Pt2Pd2GeSi3 [Pm], +2% biaxial strain in the (001) plane by revPBE -> density of states within about 0.2 eV of the Fermi level 0.232 states/eV per atom
Ba2CuS3 [P-6], keeping the Ba2CuSe3 lattice by PBEsol -> density of states within about 0.2 eV of the Fermi level 0.736 states/eV per atom, spin polarisation near the Fermi level -48.16 %, largest spin moment on one atom 0.337 μB
Zr2FeNi3 [R-3m] by WC -> density of states within about 0.2 eV of the Fermi level 1.101 states/eV per atom, spin polarisation near the Fermi level -30.78 %, largest spin moment on one atom 0.986 μB
AuAgCu2 [P4/mmm] by PBEsol -> density of states within about 0.2 eV of the Fermi level 0.263 states/eV per atom
Sn4Si3C [P3m1] by MS2 -> density of states within about 0.2 eV of the Fermi level 0.266 states/eV per atom
Ti [Fm-3m] by AM05 -> density of states within about 0.2 eV of the Fermi level 1.656 states/eV per atom, mean Fermi velocity 3.510 10⁵ m/s, shear modulus (Hill average) 37.14 GPa, Young's modulus (Hill average) 100.8 GPa, elastic constant C11 137.7 GPa, elastic constant C12 108.0 GPa [experiment: Ti (P63/mmc): Young's modulus = 116 GPa (ultrasonic pulse-echo); Ti (α, P63/mmc): shear modulus = 45.6 GPa]
delta-TiH2 [Fm-3m], uniaxial strain ε = +1.2% along [111] by WC -> density of states within about 0.2 eV of the Fermi level 0.554 states/eV per atom, mean Fermi velocity 1.865 10⁵ m/s
L12 Pt3Fe [Pm-3m] by PBE (remark: not the ground state) -> density of states within about 0.2 eV of the Fermi level 1.085 states/eV per atom, mean Fermi velocity 3.278 10⁵ m/s, spin polarisation near the Fermi level -35.97 %, largest spin moment on one atom 3.229 μB [experiment: ordered moment = 3.3 μB (for Fe, neutron diffraction)]